{"compound": "(001)-oriented MoPt2-type Pt2V surface", "system": "4.2 Å film", "method": "GGA-PBEsol", "surface energy [J/m2]": 2.7}
{"compound": "Cs3OI", "space_group": "P63/mmc", "method": "rSCAN", "remark": "doubtful", "hole mass (harmonic mean over directions) [m_e]": 3.536}
{"compound": "Cd3Mg2O6Zn", "space_group": "Cm", "method": "r²SCAN", "highest zone-centre vibration of the computed cell [cm⁻¹]": 588.1, "energy of mixing from MgZn2O3 and MgCd2O3 in the P3m1 structure [meV/atom]": 8.830}
{"compound": "SSeZr", "space_group": "P3m1", "system": "two-dimensional crystal, 1 layer", "method": "DFT-LDA", "electron affinity [eV]": 5.4}
{"compound": "(11-20)-oriented ClLi4N surface", "space_group": "R-3m", "system": "5.4 Å film", "method": "revPBE", "ionization energy [eV]": 2.6}
{"compound": "CsBe2BO3F2", "space_group": "R32", "system": "neutral Be vacancy, 36-atom cell", "method": "GGA-PBE", "mean outward shift of the defect site's first shell of neighbours [Å]": 0.197, "largest shift of a host atom [Å]": 0.376}
{"compound": "(11-20)-oriented CdHgSe2 surface", "space_group": "P3m1", "system": "4.4 Å film", "method": "HSE", "calculated smallest direct gap [eV]": 2.534}
{"compound": "Mo3S8W", "space_group": "Pmm2", "system": "Cr_Mo (site 3 of 3), 1 in 6", "method": "PBE+D3(BJ)", "remark": "doubtful", "substitution energy [eV]": 0.8}
{"compound": "Ga2SSe", "space_group": "Cm", "system": "two-dimensional crystal, 1 layer", "method": "r2SCAN+D3(BJ)", "ionization energy [eV]": 6.2}
{"compound": "Ga3SeTe2", "space_group": "Cm", "method": "HSE06@PBE", "calculated smallest direct gap [eV]": 1.264, "experimental value": "Ga3SeTe2 (alloy, C2/m): band gap = 1.78 eV (nanostructure, room-temperature photoluminescence)"}
{"compound": "Al2GaN4Y", "space_group": "P3m1", "system": "O_i^0, 32-atom cell, from the pure elements", "method": "MACE-MPA-0+D3(BJ) (machine-learned potential)", "formation energy [eV]": -0.9}
{"compound": "Ge3Pd3PtSiZr4", "space_group": "Pm", "method": "GGA-PBE", "formation energy [eV/atom]": -1.0}
{"compound": "Bi2Sb2SeTe5", "system": "two-dimensional crystal", "method": "DFT-LDA", "electron affinity [eV]": 4.7}
{"compound": "S2SeSn2Te", "space_group": "P3m1", "system": "under -0.75% of biaxial strain in the (0001) plane (on the ordered crystal's own axes)", "method": "DFT-LDA", "density of states within about 0.4 eV of the Fermi level [states/eV per atom]": 0.288}
{"compound": "Cl4Ti", "space_group": "P2/c", "method": "PET-OMat-S+D3(BJ) (machine-learned potential)", "formation energy [eV/atom]": -1.8}
{"compound": "CoFe", "space_group": "Cmmm", "system": "(010) surface, 8.1 Å film", "method": "GGA-PBE", "surface energy [J/m2]": 2.3}
{"compound": "AsInNi6", "space_group": "P4/mmm", "system": "Al_In, 1 in 4", "method": "GGA-PBEsol", "substitution energy [eV]": -1.4}
{"compound": "CuSe4Zr2", "space_group": "Fd-3m", "method": "GGA-PBE", "remark": "doubtful: it includes the strain energy of another functional's geometry", "formation energy [eV/atom]": -1.1}
{"compound": "(010)-oriented CN5Ti6 surface", "space_group": "C2/m", "system": "4.5 Å film", "method": "optB88-vdW", "calculated band gap [eV]": 0.0}
{"compound": "Ag", "space_group": "Cmcm", "method": "r²SCAN", "density of states within about 0.4 eV of the Fermi level [states/eV per atom]": 0.262}
{"compound": "(001)-oriented B20 CoSi surface", "space_group": "P213", "system": "6.6 Å film", "method": "GGA-PBE", "remark": "doubtful: it includes the strain energy of another functional's geometry", "surface energy [J/m2]": 1.9}
{"compound": "(0001)-oriented Mn3Pt surface", "space_group": "P63/mmc", "system": "7.9 Å film", "method": "DFT-LDA", "remark": "doubtful", "density of states at the Fermi level [states/eV per atom]": 0.506}
{"compound": "AlLuO3", "space_group": "R3c", "method": "GGA-PBE", "formation energy [eV/atom]": -3.2}
{"compound": "B2 RuTi", "system": "V_Ti^0, 32-atom cell, Ru-rich", "method": "MACE-MPA-0 (machine-learned potential)", "formation energy [eV]": 2.0}
{"compound": "InSn", "space_group": "P4/mmm", "method": "MACE-MPA-0 (machine-learned potential)", "remark": "doubtful: the cell and its end members may not have kept one structure", "energy of mixing from In and Sn in the I4/mmm structure [meV/atom]": -4.046}
{"compound": "(11-20)-oriented AlGaN3Sc surface", "space_group": "P3m1", "system": "6.4 Å film", "method": "HSE03", "calculated smallest direct gap [eV]": 2.834}
{"compound": "(11-20)-oriented AlAsGaN surface", "space_group": "P3m1", "system": "3.5 Å film", "method": "GGA-PBEsol", "electron affinity [eV]": 3.2}
{"compound": "(11-20)-oriented BaNi2Sb2Ti surface", "space_group": "R3m", "system": "8.5 Å film", "method": "GGA-PBEsol", "mean distance to the nearest neighbour [Å]": 2.490, "distance between the film's outermost nuclei [Å]": 7.005, "shortest distance between two atoms [Å]": 2.220}
{"compound": "Mg6SnAs", "space_group": "Amm2", "system": "neutral Mg vacancy (next to 2 As and 10 Mg), 32-atom cell, from the pure elements", "method": "GGA-PBEsol", "formation energy [eV]": 0.2}
{"compound": "BaI2", "space_group": "P31m", "system": "neutral Ba vacancy (site 2 of 2), 27-atom cell", "method": "HSEsol", "calculated widest gap near the Fermi level [eV]": 3.921, "calculated gap between filled and empty levels [eV]": 0.114, "net spin moment of the cell [μB]": 2, "largest spin moment on one atom [μB]": 0.171}
{"compound": "(010)-oriented CHf4N surface", "space_group": "Cmmm", "system": "3.8 Å film", "method": "GGA-PBE", "density of states within about 0.2 eV of the Fermi level [states/eV per atom]": 0.921}
{"compound": "(11-20)-oriented MgO2Zn surface", "space_group": "R3m", "system": "8.0 Å film", "method": "DFT-LDA", "surface energy [J/m2]": 1.4}